compound & symmetry & case & theory & remark & result & measured \\
\hline
Pt3 S5 Te1 & Cm, No. 8 & freestanding sheet, 2-layer slab & OFR2 & doubtful & electron affinity χ 4.2 eV & - \\
PtTe & P42/mmc & (101) surface, 13.6 Å film & mBEEF & - & calculated energy band gap 0.0 eV & bulk PtTe (R-3m): band gap = 0 eV (a metal, no gap) \\
ordered Hg0.25Zn0.75Te & Cm, No. 8 & - & r2SCAN & - & calculated energy band gap 1.0 eV & - \\
Nb2 Ta9 V3 & P1, No. 1 & - & HSE06 & - & cell volume per atom 17 Å³/atom & - \\
ordered Ga0.25Al0.75N & P-1, No. 2 & neutral Al-site vacancy (VAl) (site 2 of 3), supercell size: 32 atoms, reference: pure elements & PBEsol & doubtful: it relaxed to a cell whose proportions differ from the given one's by over 8% & formation energy E_f 7.6 eV & - \\
CaInAlF6 & P312 & La substituting for Ca, 1 in 6 & mBEEF & - & calculated max. energy gap near E_F 3.595 eV; calculated ε(lowest unoccupied) − ε(highest occupied) 0.352 eV & - \\
T′-lanthanum cuprate & - & B substitutional on Cu, 1 in 5 & HSE06 & doubtful: it includes the strain energy of another functional's geometry & substitution energy E_sub -4.8 eV & - \\
Co6 Nb2 Ta5 & R-3m, No. 166 & - & PBEsol & - & cell volume per atom 14 Å³/atom & - \\
CdZn5SSe5 & P3m1 & neutral Se vacancy (site 5 of 5), 36-atom cell & HSE06 & - & calculated max. energy gap near E_F 2.150 eV; calculated ε(lowest unoccupied) − ε(highest occupied) 2.150 eV & - \\
BaMgPt2Al & I-4m2 & Pd substituting for Pt, 1 in 10 & mBEEF & doubtful: it includes the strain energy of another functional's geometry & substitution energy E_sub 0.5 eV & - \\
Ir5 Nb4 V1 & P4/mmm, No. 123 & - & PBEsol & - & cell volume per atom 15 Å³/atom & - \\
W2S3Te & - & Bi substituting for W (next to 5 S and 1 Te) in a sheet, 1 in 12 & HSE06 & - & calculated max. energy gap near E_F 0.552 eV; calculated ε(lowest unoccupied) − ε(highest occupied) 0.552 eV; M_tot per cell 1 Bohr magnetons; maximum local spin moment 0.276 Bohr magnetons & - \\
Co1 Ga1 Sc2 & P4/mmm, No. 123 & neutral Ga-site vacancy (VGa), supercell size: 32 atoms, reference: pure elements & MACE-MPA-0 (machine-learned potential) & - & formation energy E_f 1.7 eV & - \\
(110) C4 Nb1 Ta1 Ti2 surface & P4mm, No. 99 & 4.4 Å thick layer & GAM & - & E_vac − E_F 3.3 eV & - \\
Ba2 Ge6 Sr1 & Immm, No. 71 & - & PET-OMat-S (machine-learned potential) & - & lowest optical-branch frequency at the BZ center (negative for an imaginary mode) 43.11 cm-1 & - \\
Cl1 Ni1 O3 Sr2 & P4/nmm, No. 129 & - & r2SCAN & - & lattice parameter along the a axis 3.823 Å; lattice parameter c 14.64 Å; density 4.926 g/cm3; mean distance to the closest neighbouring atom 2.232 Å; minimum atomic pair distance r_min 1.902 Å & a = 3.839, c = 14.364 Å (4 K, neutron powder diffraction) \\
Al1 Ga3 In2 P6 & Cm, No. 8 & - & HSE06 & - & calculated energy band gap 1.2 eV & - \\
(10-11) Hf1 Sn4 Ti6 surface & R-3m, No. 166 & 4.8 Å thick layer & HISS & doubtful: it includes the strain energy of another functional's geometry & surface energy σ 1.6 J/m² & - \\
La1 Rh1 Sn2 & Cmcm, No. 63 & - & r2SCAN & - & cell volume per atom 25 Å³/atom & - \\
PbHfO3 & R-3c & - & PBEsol & - & strong-absorption edge at α = 10 × 10⁴ cm⁻¹ 3.149 eV; reflectance at 589 nm 21.37 %; n at 589 nm 2.719; extinction coefficient κ (λ = 589 nm) 0.000; n at 193 nm 2.306; extinction coefficient κ (λ = 193 nm) 1.992 & - \\
Co3 Cu1 & R-3m, No. 166 & - & PBEsol & - & polycrystalline longitudinal sound velocity 6.072 km/s; transverse sound velocity v_t of the polycrystalline aggregate 3.203 km/s; θ_D^el 484.9 K & - \\
(001) monoclinic NaSbS2 surface & C2/c, No. 15 & 8.5 Å thick layer & HSE06 & - & calculated energy band gap 1.4 eV & bulk NaSbS2 (monoclinic, C2/c): band gap = 1.73 eV (powder, 300 K, UV-Vis diffuse reflectance) \\
(100) Al2 Ni2 Sc1 surface & P4/nmm, No. 129 & 3.8 Å thick layer & PBEsol+DMFT & - & calculated energy band gap 0.0 eV & - \\
Ag1 Bi1 Pd6 & P4/mmm, No. 123 & neutral native Bi interstitial (Bi_i), supercell size: 32 atoms, reference: pure elements & PET-OMat-S (machine-learned potential) & - & formation energy E_f 3.0 eV & - \\
Cd2 S3 Se3 Zn4 & Cm, No. 8 & - & r2SCAN & - & strong-absorption edge at α = 10 × 10⁴ cm⁻¹ 3.247 eV; reflectance at 589 nm 21.64 %; n at 589 nm 2.732; extinction coefficient κ (λ = 589 nm) 0.130; n at 193 nm 2.421; extinction coefficient κ (λ = 193 nm) 2.188 & - \\
Ga4 Mg1 O8 Zn1 & R3m, No. 160 & neutral O-site vacancy (VO) (next to 4 Ga), supercell size: 28 atoms, reference: pure elements & HSE06 & - & formation energy E_f 5.3 eV & - \\
BaNi2Ga2 & I4/mmm & - & r2SCAN & - & calculated energy band gap 0.0 eV & - \\
wurtzite InAs & - & - & vdW-DF3-opt2 & - & calculated energy band gap 0.0 eV & InAs (wurtzite, P63mc): band gap = 0.48 eV (nanostructure, 10 K, polarized photocurrent spectroscopy) \\
Fe7 Ir1 & P4/mmm, No. 123 & Ru substituting for Ir (RuIr), sublattice concentration 1/4 & PBEsol & - & near-Fermi-level density of states (DOS, window half-width ≈ 0.4 eV) 0.918 states/eV per atom; spin polarization ratio near the Fermi energy 22.99 %; M_tot per cell 68.99 Bohr magnetons; maximum local spin moment 2.467 Bohr magnetons & - \\
Cr3 Mo1 Nb2 & R-3m, No. 166 & - & PET-OMat-S (machine-learned potential) & - & ΔE_f 0.0 eV atom⁻¹ & - \\
Ag4 Pd1 Sr1 & F-43m, No. 216 & - & SCAN+rVV10 & - & near-Fermi-level density of states (DOS, window half-width ≈ 0.4 eV) 0.283 states/eV per atom & - \\
Cs1 In3 & F222, No. 22 & Sn substituting for In (SnIn) (6-fold site), sublattice concentration 1/18 & PET-OMAD-S (machine-learned potential) & - & substitution energy E_sub 0.1 eV & - \\